We ran r2SCAN on the (110) surface of CaMgY2 (space group P4/mmm) (10.6 Å film) and found that its average DOS within approximately ±0.2 eV of the Fermi level is 1.229 states/eV per atom.

When a neutral Ge vacancy (next to 4 Si) in Ge3Si7C2 (space group Cm) (36-atom cell) is calculated with MS0, the average DOS within approximately ±0.4 eV of the Fermi level is 0.065 states/eV per atom.

When Fe substituting for Pd in Pd2AuCu3 (space group P4/mmm) (1 in 8) is calculated with r2SCAN, the a is 3.061 Å, the c lattice constant is 8.683 Å, the avg. dopant–NN distance (14 neighbors) is 2.741 Å and the per-atom volume change ΔV/V<sub>0</sub> is -0.431 %.

When AlAs<sub>2</sub>GaIn<sub>4</sub>P<sub>4</sub> (space group Cm, monoclinic) is calculated with r2SCAN, the volume per atom is 24.7 Å³ per atom.

We ran HISS+SOC on a film, in (110) orientation, of PdPtSc<sub>2</sub> (around 9 angstroms thick, outermost palladium swapped out for lithium) and found that its work function Φ is 3.68 eV.

We ran MACE-MPA-0 (machine-learned potential) on CoCu3Al4 (space group P4/mmm) and found that its C<sub>44</sub> is 76.47 GPa, its ν<sub>H</sub> is 0.349, its isotropic aggregate V<sub>P</sub> is 5.801 km/s, its shear sound speed (polycrystalline) is 2.797 km/s and its Debye temperature derived from elastic moduli is 401.3 K.

When the (11-20) surface of SSc<sub>2</sub>Si (space group R-3m, rhombohedral) (7.4 Å thick film) is calculated with LDA (remark: doubtful: it includes the strain energy of another functional's geometry), the surface energy is 1.58 J/m².

We ran HSE06 on N<sub>6</sub>Sr (space group Fddd, orthorhombic) and found that its a is 6.118 Å, its b is 11.58 Å, its c lattice constant is 12.03 Å, its mass per unit volume is 2.675 g/cc, its mean nearest-neighbour (NN) spacing is 1.384 Å and its smallest interatomic separation is 1.164 Å. As measured, it has a = 6.12, b = 11.546, c = 11.826 Å (single crystal, single-crystal X-ray diffraction, on the paper's own axes) and a density of 2.73 g/cm³.

When B<sub>2</sub>NP (space group P-4m2, tetragonal) is calculated with PET-OMat-S (machine-learned potential), the formation energy is -0.39 eV/atom.

When neutral Hf on the Sc site in HfPt<sub>6</sub>Sc (space group P4/mmm, tetragonal) (32-atom host supercell) is calculated with r2SCAN, the average DOS within approximately ±0.4 eV of the Fermi level is 0.379 states/eV per atom.

We ran PET-OMAD-S (machine-learned potential) on Ga<sub>3</sub>Mg (space group Pm-3m, cubic) and found that its formation energy is -0.09 eV/atom.

We ran HSE06 on a film, in (101) orientation, of Sb<sub>2</sub>Sr<sub>2</sub>Te (thickness t ≈ 12 Å (ordered-cell indices)) and found that its IP is 2.75 eV.

When Li substituting for V in tetragonal zircon BiVO4 (space group I41/amd) (12.5% Li) is calculated with r²SCAN+D3(BJ), the total magnetic moment per cell is 2 μ_B and the largest on-site spin moment is 0.354 μ_B.

When Sc3AlN4 (space group P-43m) is calculated with LDA, the Debye temperature derived from elastic moduli is 545.2 K.

We ran HSE06 on the (110) surface of BeCd<sub>2</sub>O<sub>3</sub> (space group Cmc2<sub>1</sub>, orthorhombic) (15.0 Å thick film) and found that its mean nearest-neighbour (NN) spacing is 1.810 Å, its slab thickness between the outermost nuclei is 14.34 Å and its smallest interatomic separation is 1.613 Å.

When Ag-site Au in AgY<sub>4</sub> (space group I4/m, tetragonal) (substituted fraction x = 1/5) is calculated with MACE-MPA-0 (machine-learned potential), the substitution energy E<sub>sub</sub> is -1.08 eV.